First-principles data

| Crystal | Space group | measured | Theory | Average volume per atom [Å3/atom] |
|---|---|---|---|---|
| ZrTiO4 | P2/c | - | HSE06 | 10.5 |
| orthorhombic MgGeN2 | Pna21 | - | r2SCAN | 11.7 |
| BaZn2(PO4)2 | P321 | BaZn2(PO4)2 (P21/c): volume = 14.78 Å³/atom (diffraction) | LDA | 14.5 |
| MnPdF₆ | P312, #149 | - | r²SCAN+U | 12.3 |
| Ac₄Cu₃RhO₁₂ | C2/m, #12 | - | r2SCAN | 12.4 |
| IrGe | P6₃/mmc, #194 | IrGe (Pnma): volume = 15.37 Å³/atom (diffraction) | r2SCAN | 16.2 |
| Na2MnRuO4 | P2/m | - | r²SCAN+U | 11.1 |
| TlBeF₃ | Pnma, #62 | - | r²SCAN+rVV10 | 14.8 |